According to r2SCAN+D3(BJ), SnSiSSe₃ in Cm has a lattice constant a of 6.247 Å, a unit-cell edge length b of 3.608 Å, a unit-cell edge length c of 12.28 Å, a density of 4.990 g/cm3, an avg. NN distance rNN of 2.547 Å and a mean bond length at the Si site for 6-fold coordination of 2.506 Å.
At the r²SCAN level, SrS2 in I4/mcm (at 4.5 GPa) shows a lattice constant a of 5.997 Å, a unit-cell edge length c of 7.461 Å, a density of 3.756 g/cm3, an avg. NN distance rNN of 2.397 Å, a shortest Sr–X distance (X in the first shell) of 3.023 Å and a longest Sr–neighbour distance in the first coordination sphere of 3.023 Å. Measurements on SrS2 (I4/mcm) at ambient pressure find a = 6.095, c = 7.616 Å (cell quoted from ICSD entry 642).
According to r²SCAN, zirconium dialuminide (ZrAl₂) in P6/mmm (-4.5% uniaxial strain along [1-100]) has a lattice constant a of 4.270 Å, a unit-cell edge length c of 3.248 Å, a density of 4.578 g/cm3, an avg. NN distance rNN of 2.612 Å, a shortest Zr–X distance (X in the first shell) of 2.908 Å and a longest Zr–neighbour distance in the first coordination sphere of 3.248 Å. When unstrained ZrAl2 (C14, MgZn2 type Laves phase, P63/mmc) is measured, the density is 4.56 g/cm³ (calculated from X-ray cell).
According to r²SCAN, Sc₂SrBaTe₆ in Cm has a lattice constant a of 15.81 Å, a unit-cell edge length b of 5.815 Å, a unit-cell edge length c of 8.445 Å, a density of 4.737 g/cm3, an avg. NN distance rNN of 2.937 Å and a β angle of the conventional unit cell of 102.7 degrees.
According to r²SCAN, Nb₂SrBa₃O₉ in P3̄m1 has a lattice constant a of 5.958 Å, a unit-cell edge length c of 7.644 Å, a density of 5.860 g/cm3, an avg. NN distance rNN of 2.173 Å and a mean bond length at the Ba site for 9-fold coordination of 2.938 Å.
At the GGA-PBEsol level, Pt3Ni2Au in P4/mmm shows a lattice constant a of 2.732 Å, a unit-cell edge length c of 11.16 Å, a density of 17.92 g/cm3, an avg. NN distance rNN of 2.608 Å, a shortest Pt–X distance (X in the first shell) of 2.579 Å and a longest Pt–neighbour distance in the first coordination sphere of 2.877 Å.
At the r²SCAN level, AlCo₃Ti₂ in Cmmm shows a lattice constant a of 4.147 Å, a unit-cell edge length b of 12.44 Å, a unit-cell edge length c of 2.951 Å, a density of 6.531 g/cm3 and an avg. NN distance rNN of 2.527 Å.
At the r²SCAN level, TlHCl₂ in R3̄m shows a lattice constant a of 5.011 Å, a unit-cell edge length c of 18.12 Å, a density of 3.493 g/cm3 and an avg. NN distance rNN of 1.976 Å.